Simulation summary

Within DFT-PBEsol, MgSc (Pm-3m) (on the lattice of MgEr) is found to have a mean distance to the nearest neighbour of 3.289 Å and a mean distance from the Sc site to its 8 nearest neighbours of 3.289 Å.

B2 AuMg (Pm-3m) was studied in DFT-PBEsol, where its Poisson's ratio (Hill average) equals 0.344.

Within PBE0@PBE, LiCl (lithium chloride) (Fm-3m, no. 225) (at the lattice parameters of LiBr) is found to have a computed smallest direct gap of 7.543 eV. When unstrained LiCl (rock salt, Fm-3m) is measured, the band gap is 9.4 eV (mostly low-temperature values).

Within DFT-PBE, the Ni-Cu-Al compound NiCu2Al (P2/m, no. 10) (-1% (001) biaxial strain) is found to have a lattice constant a of 4.186 Å, a lattice constant b of 2.702 Å, a lattice constant c of 4.390 Å, a density of 7.363 g/cm³, a mean distance to the nearest neighbour of 2.491 Å and a shortest distance from Ni to its first shell of neighbours of 2.491 Å.

Pb9Si7 (lead silicide) (Cm, no. 8) was studied in DFT-r2SCAN, where its density of states within about 0.4 eV of the Fermi level equals 0.172 states/eV per atom.

Within DFT-PBE, ordered PbS0.5Se0.5 (R-3m, no. 166) (+1.5% (0001) biaxial strain) is found to have a strain normal to the (0001) plane of -1.506 %.

4H-SiC (-1.5% (0001) biaxial strain) was studied in DFT-PBE, where its lattice constant a equals 3.047 Å, its lattice constant c equals 10.16 Å, its density equals 3.260 g/cm³, its mean distance to the nearest neighbour equals 1.873 Å, its shortest distance from C to its first shell of neighbours equals 1.872 Å and its longest distance from C to its first shell of neighbours equals 1.900 Å. In the lab, unstrained SiC (4H, P63mc) shows a = 3.08 Å (may contain about 1 at% Al, X-ray diffraction) and a density of 3.22 g/cm³ (298 K, from lattice parameters).

ordered Ge0.5Si0.5O2 (Cmmm, no. 65) (+3% equibiaxial strain in (001), other strain components zero) was studied in HSE06@PBE, where its computed smallest direct gap equals 4.370 eV.

Within DFT-HSE06, Sc2AlN3 (scandium aluminum nitride) (P-3m1, no. 164) (uniaxial strain ∥ [11-20]: -1%) is found to have a computed band gap of 1.32 eV.

Within DFT (LDA), MoRuSi (molybdenum ruthenium silicide) (F-43m, no. 216) (remark: doubtful) is found to have a density of states within about 0.2 eV of the Fermi level of 0.136 states/eV per atom.

Within LAK, the W-Ag compound WAg (Pm-3m, no. 221) is found to have a density of states within about 0.2 eV of the Fermi level of 1.110 states/eV per atom and a mean Fermi velocity of 4.020 10⁵ m/s.

Within PBE+U, the Li-Gd-Nd-Pd compound Li9Gd4Nd7Pd4 (Cmmm, no. 65) is found to have a lattice constant a of 14.90 Å, a lattice constant b of 22.18 Å and a lattice constant c of 3.765 Å.

Within DFT (LDA), KCl (potassium chloride) is found to have a shear modulus (Hill average) of 12.01 GPa, a Young's modulus (Hill average) of 31.10 GPa, an elastic constant C11 of 62.08 GPa, an elastic constant C12 of 6.84 GPa and an elastic constant C44 of 6.34 GPa. As measured, KCl (Fm-3m) has a shear modulus of 9.4 GPa (sylvite, single crystal, 298 K), a Young's modulus of 24 GPa (298 K, forged single crystal), a C11 of 39.8 GPa (rock-salt, single crystal, 293 K), a C12 of 7.25 GPa (rocksalt) and a C44 of 6.2 GPa (rock-salt, single crystal, 293 K).

wurtzite ZnTe (uniaxial strain ∥ [0001]: -2%) was studied in DFT-PBEsol (remark: without LO-TO splitting), where its highest zone-center phonon equals 191 cm⁻¹. Measurements on unstrained ZnTe (zinc blende, F-43m) find a highest zone-centre phonon of 177 cm⁻¹ (single crystal, 300 K, off-resonance Raman).

GaIn3AsSb3 (Pmm2, no. 25) (uniaxial strain ∥ [010]: -0.8%) was studied in DFT-PBEsol, where its longest distance from Sb to its first shell of neighbours equals 2.797 Å and its mean transverse strain equals 0.234 %.

Within SevenNet-l3i5 (machine-learned potential), OsK2Cl5Br (I4mm, no. 107) (-3% (001) biaxial strain) is found to have an energy relative to the unstrained cell of 2.230 meV/atom and a mean in-plane stress, positive in tension of -0.464 GPa.

Within vdW-DF-cx, a two-dimensional crystal of ordered WS1.5Se0.5 (uniaxial Δa/a0 = +4% at fixed transverse dimensions, with a the shortest lattice vector) is found to have an energy relative to the unstrained cell of 19.14 meV/atom and a uniaxial stress, positive in tension of 5.071 N/m.

LiInO2 (lithium indium oxide) (P3m1, no. 156) (at the lattice parameters of LiGaO2) was studied in DFT-r2SCAN, where its computed band gap equals 0.95 eV. In experiments on LiInO2 (I41/amd), the optical gap is 4.0 eV (from a Tauc plot, at an unstated temperature, by diffuse reflectance, on a powder).

Within DFT-PBEsol, W2CSi (R-3m, no. 166) is found to have a density of states within about 0.2 eV of the Fermi level of 0.621 states/eV per atom and a mean Fermi velocity of 5.160 10⁵ m/s.

Ge2SSe (C2/m) was studied in MACE-MPA-0 (machine-learned potential), where its shear modulus (Hill average) equals 32.42 GPa and its Young's modulus (Hill average) equals 83.31 GPa.

wurtzite BN (-2.25% (0001) biaxial strain) was studied in PET-OMat-S (machine-learned potential), where its volume equals 5.7 Å³ per atom. As measured, unstrained BN (F-43m) has a volume of 5.91 Å³/atom (diffraction).

Within HSEsol, ordered MnSe0.5Te0.5 (R3m, no. 160) (magnetic moments reversed on every other (10-10) plane) is found to have a computed band gap of 2.08 eV. Experiment gives MnSe0.5Te0.5 (alloy, P63mc) a band gap of 2.7 eV (film, UV-visible optical transmission).

ordered Si1.5Ge1.5N4 (Cc, no. 9) (+3.6% shear deformation between [001] and [010]) was studied in DFT-PBEsol, where its computed smallest direct gap equals 3.478 eV.

Within DFT-PBE, ordered AlP0.5Sb0.5 (R3m, no. 160) (+1.2% shear deformation between [1-100] and [11-20]) (remark: without LO-TO splitting) is found to have a highest zone-center phonon of 405 cm⁻¹.